Calculated properties

B1 KF by PBE+SOC → me* 0.54 mₑ
Zr3Ta2 intermetallic [P3m1] by GGA-PBEsol → calculated density 10.40 g/cc, nearest-neighbor distance averaged over all atoms 2.997 Å, lattice parameter a 2.997 Å, lattice constant c 26.10 Å, mean Zr-site bond distance (CN = 12) 3.084 Å
TaTe4 [P4/mcc] by GGA-PBEsol (remark: doubtful: differences from other cells or methods may come from unequal k-meshes, smearings or other settings) → elastic stiffness coefficient c44 11.08 GPa
LaNi2BiSi [I4mm] by r²SCAN → E_f -0.58 eV/atom
B2 YZn [Pm-3m] by DFT-LDA (remark: without LO-TO splitting) → highest-frequency Γ mode without LO–TO splitting 151 cm^-1
Mg2HfGeO6 [R3], under biaxial strain of +1.5% in the (0001) plane by HSE06@PBE → calculated band-gap energy 5.15 eV
ordered MoSe0.5S1.5, nanosheet, uniaxial strain of -0.8% parallel to the shortest primitive vector by GGA-PBE → harmonic mean of the directional hole effective masses 0.592 mₑ
CdCrMnO4 (cadmium chromium manganese oxide) [C2/c] by AM05 → calculated band-gap energy 0.50 eV
TaNiSi2 (tantalum nickel silicide) [I4/mmm] by GGA-PBEsol → V/N 13.3 Å3/atom
hcp Fe [P6_3/mmc] by MACE-MPA-0 (machine-learned potential) → B0 203 GPa [experimental value: Fe (bcc, Im-3m): bulk modulus = 168.3 GPa]
NiCuAl2 intermetallic [P4/mmm], +1% uniaxial strain parallel to [001] by r²SCAN → V/N 12.3 Å3/atom
CuAlTe2 (copper aluminum telluride) [Amm2] by WC → N(E) within ~0.2 eV of EF 0.245 states/eV per atom, average Fermi velocity 8.747 10⁵ m/s
SnZn3S4 (tin zinc sulfide) [Cmmm] by GGA-PBEsol → calculated band-gap energy 0.00 eV
La2CuIn intermetallic [P4/mmm] by MACE-MPA-0 (machine-learned potential) → Hill shear modulus 18.64 GPa, VRH Young's modulus 49.14 GPa, elastic stiffness coefficient c11 65.36 GPa, elastic stiffness coefficient c12 30.16 GPa, elastic stiffness coefficient c13 40.26 GPa, elastic stiffness coefficient c33 53.36 GPa
24R-SiC [R3m], +2.4% equibiaxial strain in (10-10), other strain components zero by PET-MAD-S 1.6 (machine-learned potential) → strain energy per atom 18.78 meV atom⁻¹, mean biaxial stress (tension positive) 11.67 GPa
Ba2PbSnO6 (barium lead tin oxide) [P4/mmm], +0.5% uniaxial strain parallel to [110] by GGA-PBEsol → strain energy per atom 0.204 meV atom⁻¹, applied uniaxial stress (σ > 0 for tension) 1.095 GPa
YbMg2Sb2 (ytterbium magnesium antimonide) [P-3m1] by PET-OMat-S (machine-learned potential) (remark: doubtful: it relaxed to a cell whose proportions differ from the given one's by over 8%) → lowest ω_opt(Γ) (< 0 if imaginary) 84.80 cm^-1
Li2BaTa2O7 (lithium barium tantalum oxide) [I4/mmm], -1.5% uniaxial strain parallel to [110] by r²SCAN → harmonic mean of the directional hole effective masses 1.397 mₑ, strain energy per atom 2.339 meV atom⁻¹, applied uniaxial stress (σ > 0 for tension) -3.983 GPa
L12-ordered CoPd3, fixed Pd3Ir cell by GGA-PBE (remark: doubtful) → N(E) within ~0.2 eV of EF 1.649 states/eV per atom, average Fermi velocity 2.128 10⁵ m/s
hexagonal Na3Sb [P63/mmc] by r²SCAN → calculated density 2.717 g/cc, nearest-neighbor distance averaged over all atoms 3.116 Å, lattice parameter a 5.326 Å, lattice constant c 9.490 Å, mean first-shell distance at the Na site 3.384 Å [experimental value: density = 2.67 g/cm³ (Na3As type), a = 5.36, c = 9.5 Å (α, hexagonal)]
Ba2YGaTe5 (barium yttrium gallium telluride) [Cmc2_1], -2.4% uniaxial strain parallel to [001] by CHGNet 0.3.0+D3(BJ) (machine-learned potential) → strain energy per atom 0.558 meV atom⁻¹, applied uniaxial stress (σ > 0 for tension) -0.201 GPa
La2AuCuSe4 (lanthanum gold copper selenide) [Pma2], -3.6% equibiaxial strain in (001), other strain components zero by GGA-PBEsol (remark: doubtful: the differences between the cells may be largely numerical noise or rounding) → me* 0.40 mₑ
wurtzite GaP [P63mc] by PET-MAD-S 1.6+D3(BJ) (machine-learned potential) → elastic stiffness coefficient c44 41.95 GPa, VRH Poisson's ratio 0.244, Vickers hardness (empirical model) 7.717 GPa, vL (polycrystal) 5.999 km/s, transverse sound velocity vt of the polycrystalline aggregate 3.491 km/s, elastic Debye temperature θD 425.2 K [experimental value: GaP (F-43m): Poisson's ratio = 0.31 (single crystal), longitudinal speed of sound = 6.32 km/s (298 K), transverse speed of sound = 3.75 km/s; GaP (sphalerite, F-43m): Knoop hardness = 945 kgf/mm² (25 g load); GaP (zincblende, F-43m): Debye temperature = 456 K]
VZrTi2Si8 (vanadium zirconium titanium silicide) [Amm2] by PET-MAD-S 1.6 (machine-learned potential) → Hill shear modulus 97.32 GPa, VRH Young's modulus 234.1 GPa, VRH Poisson's ratio 0.203, vL (polycrystal) 7.668 km/s, transverse sound velocity vt of the polycrystalline aggregate 4.681 km/s, elastic Debye temperature θD 632.4 K
alpha-Si3N4 [P31c] by PET-MAD-S 1.6 (machine-learned potential) → E_f -1.30 eV/atom [experimental value: formation enthalpy = -850.9 kJ/mol, or -1.26 eV/atom (α)]
Fe3Ni intermetallic [P4/mmm] by GGA-PBEsol → calculated density 8.491 g/cc, nearest-neighbor distance averaged over all atoms 2.433 Å, lattice parameter a 3.900 Å, lattice constant c 2.908 Å, mean Ni-site bond distance (CN = 8) 2.433 Å
bcc Zr by EAM (force field) → V/N 22.6 Å3/atom [experimental value: volume = 23.72 Å³/atom (diffraction)]
PbSnTe2 (lead tin telluride) [P4/mmm], +0.8% uniaxial strain parallel to [001] by vdW-DF-cx → V/N 33.7 Å3/atom
ordered CdSe0.5S0.5 [P-4m2] by GGA-PBEsol → V/N 26.5 Å3/atom
Ru3Ir intermetallic [Pmm2] by vdW-DF2 → E_f -0.03 eV/atom
Al4TeSeS2 [P3m1] by PET-OMAD-S+D3(BJ) (machine-learned potential) → V/N 23.0 Å3/atom
InF3 (indium fluoride) [R-3c], at 15 GPa by r²SCAN → V/N 11.7 Å3/atom [experimental value: InF3 (R-3c) at ambient pressure: volume = 15.19 Å³/atom (diffraction)]